Calculated properties

LaOBr (lanthanum oxybromide) in P4/nmm, at a pressure of 0.5 GPa by DFT (PBEsol) → lowest zone-center optical phonon frequency (negative if imaginary) 94.44 cm-1
Al$_4$NP$_2$As in P$\bar{4}$m2 by PET-MAD-S 1.6 (machine-learned potential) → average volume per atom 18 Å^3/atom
Fe$_2$Pd$_3$Au in P4/mmm by DFT-LDA → average volume per atom 14 Å^3/atom
HgAl$_2$ in Fm$\bar{3}$m by PET-OMat-S (machine-learned potential) → average volume per atom 21 Å^3/atom
Y2H2SeS3 in Pm by r2SCAN+D3(BJ) → enthalpy of formation -1.6 eV atom⁻¹
Cu2SnS3 in Imm2, +1% biaxial strain in the (001) plane by MACE-MPA-0 (machine-learned potential) → lowest zone-center optical phonon frequency (negative if imaginary) 69.15 cm-1
ScMnNiRh in Pmmm by HSE12s → near-Fermi-level density of states (DOS, window half-width ≈ 0.4 eV) 0.172 states/eV per atom, spin polarization ratio near the Fermi energy 37.50 %, highest Γ-point phonon frequency of the simulation cell 294.4 cm-1, largest single-site spin moment (m$_{max}$) 4.353 Bohr magnetons
NaSc2BiO6 in No. 146, under 4 GPa by optPBE-vdW (remark: without LO-TO splitting) → highest-frequency Γ mode without LO–TO splitting 650 cm-1
TiPtS$_2$Se$_2$ in C2/m, with the lattice vectors of SnPtS$_2$Se$_2$ by rVV10 (remark: without LO-TO splitting) → highest-frequency Γ mode without LO–TO splitting 276 cm-1
Hf2CN4 in P-3m1, -2% uniaxial strain along [0001] by PET-OMat-S (machine-learned potential) → strain energy E$_s$ 4.247 meV atom⁻¹, longitudinal stress in uniaxial tension (+) or compression (−) -5.409 GPa
PdAs2 in C2/c by DFT (PBEsol) → enthalpy of formation -0.3 eV atom⁻¹
Ti$_2$MoVN$_4$ in P3m1 by DFT (PBEsol) → net spin moment 0.1 Bohr magnetons per atom
FeAsF$_6$ in R$\bar{3}$ by r2SCAN+rVV10 (remark: not the ground state) → calculated VBM–CBM gap 1.1 eV
Be$_2$SnPbSb$_4$ in I$\bar{4}$ by r2SCAN meta-GGA → enthalpy of formation 0.0 eV atom⁻¹
I$_3$F in Cmc2$_1$ by r2SCAN+D3(BJ) → average volume per atom 36 Å^3/atom
L10 iron platinum, ε = +3% along [100], all other strain components zero by r2SCAN meta-GGA → net spin moment 1.8 Bohr magnetons per atom; vs measured: unstrained FePt (P4/mmm): net moment = 1.7 μB/atom